Simulation summary

When In5Rh6Ta [Cmmm] is calculated with DFT-r2SCAN, the E_form is -0.53 eV per atom. When NiMn4Te2 [I4/mcm] is calculated with DFT-r2SCAN, the E_form is -0.28 eV per atom. We ran DFT-r2SCAN on TaSr2O4 [I4/mmm] and found that its E_form is -3.06 eV per atom. We ran r²SCAN+rVV10 on LiZn2GaS4 [Pmn21] and found that its E_form is -1.08 eV per atom. We ran r²SCAN+rVV10 on BeZn3Se4 [P-4m2] and found that its E_form is -0.84 eV per atom. We ran DFT-r2SCAN on Ta2NbB6 [P-3m1] and found that its E_form is -0.70 eV per atom. When Zr2ScAgTe6 [P312] is calculated with DFT-r2SCAN, the E_form is -1.00 eV per atom. We ran DFT-r2SCAN on CrB-type tantalum monoboride and found that its E_form is -0.88 eV per atom. When PdTa [P4/nmm] is calculated with DFT-r2SCAN, the E_form is -0.37 eV per atom. When In2Ag2SF6 [Fd-3m] is calculated with DFT-r2SCAN, the E_form is -2.02 eV per atom. When SrCu [P63/mmc] is calculated with DFT-r2SCAN, the E_form is -0.08 eV per atom. When Sc3B5Sb [P-6m2] is calculated with DFT-r2SCAN, the E_form is -0.80 eV per atom. We ran DFT-r2SCAN on WTi3C4 [C2/m] and found that its E_form is -0.79 eV per atom. When CuBaN [C2/c] is calculated with DFT-r2SCAN, the E_form is -0.49 eV per atom. We ran DFT-r2SCAN on La3TlO6 [R-3] and found that its E_form is -2.96 eV per atom. When strontium tungstate [P21/c] is calculated with DFT-r2SCAN, the E_form is -2.83 eV per atom. In experiments on SrWO4 (I41/a), the formation enthalpy is -1639 kJ/mol, or -2.832 eV/atom (298 K, Barin's thermochemical tables).